| crystal | space group | case | measured | method | remark | result |
|---|---|---|---|---|---|---|
| CuAu-I ordered InGaAs$_2$ | - | at p = 6 GPa | - | PET-MAD-S 1.6 (machine-learned potential) | - | lowest optical phonon at the zone centre (negative if imaginary) 55.53 cm⁻¹ |
| PdNi3Ge2Si2 | Pm | +0.8% biaxial strain in the (100) plane | - | GGA-PBEsol | doubtful | energy relative to the unstrained cell 1.282 meV/atom |
| In2GaAl3Sb6 | Cm | - | - | PBE0@PBE | - | calculated smallest direct gap 1.289 eV |
| Hg$_2$Zn$_2$S$_3$Se | No. 156 | - | - | PET-OMat-S (machine-learned potential) | - | elastic constant C44 20.71 GPa; Poisson's ratio (Hill average) 0.321; longitudinal speed of sound in a polycrystal 3.681 km/s; transverse speed of sound in a polycrystal 1.890 km/s; elastic Debye temperature 217.7 K |
| Cd5SeTe4 | I4/mmm | - | - | GGA-PBEsol | - | volume 26.2 Å³/atom |
| Sn | No. 139 | - | Sn (I41/amd): volume = 27.05 Å³/atom (diffraction) | GGA-PBE | - | volume 39.0 Å³/atom |
| Te | Pm-3m | at 4.5 GPa | - | DFT-LDA | - | density of states within about 0.2 eV of the Fermi level 0.528 states/eV per atom |
| rock-salt GaN | Fm-3m | -1.5% biaxial strain in the (001) plane | unstrained GaN (P63mc): density = 6.1 g/cm³ (298 K) | GGA-PBE | - | density 7.233 g/cm³; mean distance to the nearest neighbour 2.105 Å; shortest distance from Ga to its first shell of neighbours 2.105 Å; longest distance from Ga to its first shell of neighbours 2.170 Å; strain normal to the (001) plane 1.552 % |
| rock-salt InN | No. 225 | +0.75% (001) biaxial strain | unstrained InN (P63mc): volume = 15.39 Å³/atom (diffraction) | GGA-PBEsol | - | volume 12.7 Å³/atom |
| Pd$_2$GeSi | No. 26 | - | - | SCAN | doubtful: it includes the strain energy of another functional's geometry | energy of formation -0.55 eV/atom |
| TaTe$_2$ | No. 194 | - | TaTe2 (C2/m): volume = 26.32 Å³/atom (diffraction) | PBE+D3(BJ) | - | volume 25.8 Å³/atom |
| CdGeSi2O7 | C2 | - | - | revPBE | doubtful | hole mass (harmonic mean over directions) 2.801 m_e |